DFT results

LiMgFeO3 (lithium magnesium iron oxide) (Imm2), +0.75% [001] uniaxial strain
functional: DFT (r2SCAN)
maximum spin magnetic moment on a single atom: 4.039 μB
elastic strain energy: 0.281 meV/atom
applied uniaxial stress (σ > 0 for tension): 1.849 GPa

Ca-Co-Pb-Sn compound Ca3Co3PbSn2 (Imm2)
functional: DFT (PBE)
maximum spin magnetic moment on a single atom: 1.080 μB

M'-type GdTaO4
functional: DFT (r2SCAN)
maximum spin magnetic moment on a single atom: 6.751 μB

RbCrSe2O8 (P-3), spin-parallel state
functional: DFT (PBEsol)
maximum spin magnetic moment on a single atom: 2.709 μB

Cr2AlInSe6 (chromium aluminum indium selenide) (Cm), ferromagnetic
functional: rev-vdW-DF2
maximum spin magnetic moment on a single atom: 2.967 μB

LiCrS2 (lithium chromium sulfide) (P-3m1), at the lattice parameters of LiCrSe2
functional: hybrid DFT (HSE06)
maximum spin magnetic moment on a single atom: 3.093 μB
measured: unstrained LiCrS2 (P-3m1): ordered moment = 2.26 μB (powder, for Cr, neutron diffraction)

Ba2NiN2 (barium nickel nitride) (I4/mmm)
functional: optB88-vdW
maximum spin magnetic moment on a single atom: 0.919 μB

Ag2CuF4 (silver copper fluoride) (Cmce)
functional: SCAN
maximum spin magnetic moment on a single atom: 0.741 μB

CmO2 (Fm-3m)
functional: PBEsol+SOC
maximum spin magnetic moment on a single atom: 5.640 μB
maximum on-site orbital magnetic moment (absolute value): 0.640 μB

α-MnSO4, shear strain of +1.5% between the [010] and [100] directions
functional: LDA+U
maximum spin magnetic moment on a single atom: 4.645 μB
measured: MnSO4 (Cmcm): ordered moment = 4.8 μB (for Mn, at 4.2 K, by neutron diffraction, on a polycrystal)

Fe3N (P6322), spins up-up-down-down
functional: DFT (r2SCAN)
maximum spin magnetic moment on a single atom: 2.603 μB
measured: Fe3N (P6322): ordered moment = 2.2 μB (powder, for Fe, 4.2 K, time-of-flight neutron diffraction)

ZnMnAsO (P4/nmm), spin-parallel state
functional: DFT (r2SCAN)
maximum spin magnetic moment on a single atom: 4.133 μB

FeCoB2 (iron cobalt boride) (Amm2), under biaxial strain of +1% in the (100) plane
functional: DFT (PBEsol)
remark: doubtful: a reported test of magnetic order or of stability may not show what is said of it
maximum spin magnetic moment on a single atom: 0.939 μB

Sr3V2Se7 (strontium vanadium selenide) (I4/mmm), pressure: 4.5 GPa
functional: hybrid DFT (HSE06)
maximum spin magnetic moment on a single atom: 1.702 μB

C10H24Cu2N4O8 (P-1), pressure: 1 GPa
functional: r2SCAN+D4
remark: not the ground state
maximum spin magnetic moment on a single atom: 0.640 μB

VNbO4 (vanadium niobium oxide) (P2_1/m)
functional: hybrid DFT (HSE06)
maximum spin magnetic moment on a single atom: 1.723 μB